| compound | space group | case | method | remark | result | expt. |
|---|---|---|---|---|---|---|
| rubidium hexafluorozirconate | P3̄m1, trigonal | - | r2SCAN+D3 | - | lattice constant a 6.087 Å; lattice constant c 4.728 Å | a = 6.16, c = 4.82 Å (X-ray diffraction) |
| beta-manganese sulfide | - | - | HSE06+D3 | in its own antiferromagnetic order | net magnetic moment 0.00 μB per atom | - |
| spinel tin nitride | - | - | RPBE | - | formation energy 0.42 eV per atom | - |
| rhombohedral chromium tribromide | - | - | HSE06+D3 | D3 may have made this false; the highest polar mode's | TO phonon at Γ 319 cm⁻¹ | - |
| Bi2I4O13 | P212121 | - | optB86b-vdW | - | lattice constant a 5.667 Å; lattice constant b 12.350 Å; lattice constant c 16.907 Å | a = 5.683, b = 12.394, c = 16.849 Å (163 K, diffraction, on the paper's own axes) |
| zincblende zinc sulfide | - | - | r²SCAN | - | isotropic shear modulus 35.8 GPa; isotropic Young's modulus 93.1 GPa; isotropic Poisson's ratio 0.302; elastic constant C11 107 GPa; elastic constant C12 64.1 GPa; elastic constant C13 64.1 GPa | shear modulus = 31.8 GPa (β, polycrystal), Young's modulus = 74.5 GPa (zinc blende), Poisson's ratio = 0.31 (sphalerite, isotropic polycrystal average), C11 = 98.1 GPa (zinc blende), C12 = 65 GPa (sphalerite, single crystal, 298 K) |
| AsK₃S₁₁Ta₂ | Cc, monoclinic | - | PBE+D3 | - | formation energy -0.88 eV per atom | - |
| siderite (iron carbonate) | - | - | r²SCAN | - | bulk modulus 125 GPa | bulk modulus = 117 GPa (calcite structure, powder, 300 K, high-pressure XRD) |
| InPS₄ | I4̄, tetragonal | - | r2SCAN+D3 | - | calculated band gap 2.85 eV | band gap = 3.44 eV |
| NaO₄V₂ | C2/c, monoclinic | - | HSEsol | - | formation energy -2.54 eV per atom | - |
| cubic BAs | F-43m | - | vdW-DF2 | - | bulk modulus 111 GPa | bulk modulus = 148 GPa (zinc blende) |
| copper zinc germanium selenide | I4̄, tetragonal | on the r2SCAN structure | HSE06 | - | calculated band gap 1.05 eV | band gap = 1.38 eV (powder, diffuse reflectance) |
| KInSe2 | C2/c | on the r2SCAN+rVV10 structure | PBE0 | - | calculated least direct gap 3.19 eV | KInSe2 (C2/c): band gap = 2.71 eV (film, UV/visible spectroscopy) |
| ClMoNa₃O₄ | P4/nmm, tetragonal | - | BEEF-vdW | - | formation energy -2.11 eV per atom | - |
| cubic barium stannate | Pm3̄m, cubic | on the r2SCAN structure | AFQMC | in a supercell of 10 atoms, carried to the infinite crystal by the RPA | volume 13.9 Å³ per atom | volume = 13.87 Å³/atom (diffraction) |
| alpha-hafnium | - | - | r²SCAN | - | bulk modulus 111 GPa | bulk modulus = 108.9 GPa (298 K) |
| Sn2P2Se6 | P21/c | - | optB86b-vdW | - | lattice constant a 6.916 Å; lattice constant b 7.666 Å; lattice constant c 11.643 Å; cell angle β 124.64 degrees | a = 6.808, b = 7.682, c = 11.667 Å (single crystal, 293 K, single-crystal X-ray diffraction, on the paper's own axes) |
| niggliite (PtSn) | - | - | PBE | - | formation energy -0.57 eV per atom | formation enthalpy = -117 kJ/mol (give or take 0.022, at 298 K, by direct calorimetry) |
| thallium(I) oxide | R3̄m, rhombohedral | - | BLYP | it relaxed far from the starting structure | lattice constant a 3.731 Å; lattice constant c 73.736 Å | a = 3.516, c = 37.67 Å (trigonal) |
| D022 niobium trialuminide | - | - | PBE+D3 | - | formation energy -0.44 eV per atom | - |
| HgF | I4/mmm | - | OFR2 | - | calculated band gap 1.71 eV | - |
| Pt2Al3 | P-3m1 | - | optB88-vdW | - | lattice constant a 4.227 Å; lattice constant c 5.259 Å | a = 4.209 Å (hexagonal) |
| scheelite-type calcium tungstate | - | - | PBEsol | the highest of several in any direction | LO phonon at Γ 885 cm⁻¹ | - |
| SnGeS3 | P21/c | - | revPBE+D3 | - | volume 23.0 Å³ per atom | volume = 24.47 Å³/atom (diffraction) |
| BaFeSi4O10 | P4/ncc | - | PBE, Reuss's bound, as under hydrostatic pressure | - | bulk modulus 77 GPa | bulk modulus = 62 GPa (gillespite I (tetragonal), single crystal, isothermal, static compression) |
| TiB | Pnma | - | PBEsol | - | formation energy -0.88 eV per atom | formation enthalpy = -160 kJ/mol, or -0.829 eV/atom (298 K) |
| MnP-type platinum monogermanide | - | - | r²SCAN | - | formation energy -0.47 eV per atom | formation enthalpy = -90.79 kJ/mol, or -0.4705 eV/atom (direct synthesis calorimetry) |
| C15 ScIr2 | Fd-3m | - | r2SCAN+D4 | - | formation energy -0.81 eV per atom | formation enthalpy = -198.9 kJ/mol, or -0.6872 eV/atom (powder, direct synthesis calorimetry) |
| fluorite-type LuH2 | Fm-3m | - | PBE+D3 | - | formation energy -0.73 eV per atom | formation enthalpy = -49.5 kcal/mol (from dissociation pressures) |
| GeTe₄Zr | Cmc2₁, orthorhombic | - | LDA | - | lattice constant a 3.930 Å; lattice constant b 15.649 Å; lattice constant c 10.815 Å | a = 3.986, b = 15.95, c = 11.021 Å (orthorhombic layered, single crystal XRD, on the paper's own axes) |
| NaCl-type rubidium iodide | - | - | BEEF-vdW | - | elastic constant C33 23.8 GPa; elastic constant C44 3.1 GPa; elastic constant C66 3.1 GPa | C44 = 2.8 GPa (295 K) |
| columbite-(Mn) (manganese niobate) | - | - | revPBE | - | lattice constant a 14.571 Å; lattice constant b 5.900 Å; lattice constant c 5.126 Å | a = 14.424, b = 5.761, c = 5.084 Å (diffraction, on the paper's own axes) |